Simulation summary

boron subphosphide [R-3m] by PBE0 → calculated band gap E_g 3.96 eV [experiment: band gap 3.4 eV (rhombohedral, 298 K, indirect)]
CaFe2O4-type strontium indate, r2SCAN-optimized structure by QSGW → calculated band gap E_g 5.06 eV [experiment: band gap 3.67 eV (orthorhombic, powder, diffuse reflectance)]
3R-zirconium dichloride by HSE06+D3 → calculated band gap E_g 1.38 eV
lanthanum oxybromide [P4/nmm] by r²SCAN → calculated band gap E_g 4.30 eV [experiment: band gap 5.35 eV (powder, diffuse reflectance)]
chalcopyrite manganese germanium diarsenide by r2SCAN0 → calculated band gap E_g 2.60 eV
Mn3Ta2O8 [I41/a] by rev-vdW-DF2 → calculated band gap E_g 1.57 eV
lillianite Bi2Pb3S6 by rVV10 → calculated band gap E_g 0.72 eV
LuCd4O10B3 [Cm], r2SCAN-optimized structure by r2SCANh → calculated band gap E_g 3.51 eV
cadmium telluromolybdate [P-421m] by PBEsol → calculated band gap E_g 3.03 eV [experiment: band gap 3.59 eV (tetragonal)]
thulium cadmium sulfide (Tm2CdS4) [Fd-3m] by B3LYP (remark: 4f levels left out) → calculated band gap E_g 2.51 eV [experiment: optical gap 2.4 eV (spinel, approximate, optical absorption)]
celestine (SrSO4) [Pnma] by RPBE → calculated band gap E_g 5.78 eV
olivine magnesium orthosilicate by SCAN → calculated band gap E_g 5.67 eV [experiment: band gap 8.7 eV (forsterite, 300 K, normal-incidence specular reflectance)]